{"compound": "AuAlS2", "space_group": "I-42d", "method": "HSE06", "theoretical band gap [eV]": 1.91}
{"compound": "tetragonal sodium thioantimonate", "method": "PBE", "theoretical band gap [eV]": 1.90}
{"compound": "tetragonal LiCo₂FeS₄", "space_group": "I4̄, #82", "method": "r2SCAN", "density [g/cm³]": 3.45, "energy above competing phases [meV/atom]": 14, "cohesive energy [eV/atom]": 4.16}
{"compound": "Fe3Cr7O16", "space_group": "P1", "method": "r2SCAN+U", "largest atomic moment [μB]": 3.91, "magnetisation [T]": 0.63, "lead of parallel spins over the best other order [meV per magnetic atom]": -78}
{"compound": "orthorhombic KPd₃Se₃", "space_group": "Imma, #74", "method": "r2SCAN+rVV10", "energy of formation [eV per atom]": -0.54}
{"compound": "Li5Hg2As3Se12", "space_group": "P-4", "method": "r2SCAN", "net moment [μB per atom]": 0.00}
{"compound": "BaFe2O4", "space_group": "P-31m", "method": "r2SCAN+U", "energy of formation [eV per atom]": -2.16}
{"compound": "LiBa2InS4", "space_group": "I-4", "method": "r2SCAN+rVV10", "volume [Å³ per atom]": 26.2}
{"compound": "tetragonal Gd₂NiIr₃Si₄", "space_group": "P4̄m2, #115", "method": "r2SCAN", "bulk modulus [GPa]": 172}
{"compound": "monoclinic K₂PH₂", "space_group": "Cm, #8", "method": "r2SCAN", "energy of formation [eV per atom]": -0.37}
{"compound": "orthorhombic yttrium oxysulfide", "space_group": "Amm2, #38", "method": "HSE06", "theoretical band gap [eV]": 3.69, "experiment": "Y2O2S (P-3m1): band gap = 4.6 eV"}
{"compound": "rhombohedral Y₄Bi₂Te₃", "space_group": "R3̄m, #166", "method": "r2SCAN+rVV10", "energy of formation [eV per atom]": -1.35}